Q: What does DFT-PBEsol give for a 2D slab of platinum diselenide?
A: The ionization energy is 5.73 eV.

Task: estimate the DFT-PBE result for CsAlHf2S5O (space group Amm2).
Answer: volume 23.7 Å³/atom

Q: What does DFT-r2SCAN give for BCT-zinc(II) oxide ((001) biaxial strain, ε = +3%)?
A: The mean electron effective mass is 0.20 m_e.
Measurements on unstrained ZnO (P63mc) find an electron mass of 0.3 m_e.

Task: estimate the DFT-PBE result for orthorhombic W2CrO9 (space group Cmmm).
Answer: density 5.334 g/cm³, mean distance to the nearest neighbour 1.866 Å, lattice constant a 7.435 Å, lattice constant b 12.45 Å, lattice constant c 3.790 Å and mean distance from the Cr site to its 6 nearest neighbours 1.840 Å